{"compound": "BiPd", "space_group": "P63/mmc", "method": "PET-MAD-S 1.6 (machine-learned potential)", "volume [Å3/atom]": 22.6, "expt.": "volume = 22.04 Å³/atom (diffraction)"}
{"compound": "CrNi2S4", "space_group": "Fd-3m", "method": "DFT (PBE)", "volume [Å3/atom]": 15.5}
{"compound": "zinc-blende cadmium sulphide", "method": "PET-OMAD-S (machine-learned potential)", "volume [Å3/atom]": 24.7, "expt.": "volume = 24.81 Å³/atom (diffraction)"}
{"compound": "tetragonal AlBP₂", "space_group": "P4̄m2, #115", "method": "DFT (PBEsol)", "volume [Å3/atom]": 15.7}